Computed values

## La2Ni5Cu5 (Amm2), -4.5% biaxial strain in the (001) plane
DFT-PBE results
volume per atom: 14.4 Å3/atom

## rock-salt HfN (Fm-3m), -1.5% biaxial strain in the (001) plane
DFT-PBE results
volume per atom: 11.5 Å3/atom
lab value: unstrained HfN (Fm-3m): volume 11.53 Å³/atom (diffraction)

## AlKO₆Ti₂ (Amm2)
DFT-PBEsol results
volume per atom: 16.0 Å3/atom

## IrO₂ (P4₂/mnm)
DFT-PBEsol results
volume per atom: 10.5 Å3/atom
lab value: volume 10.68 Å³/atom (diffraction)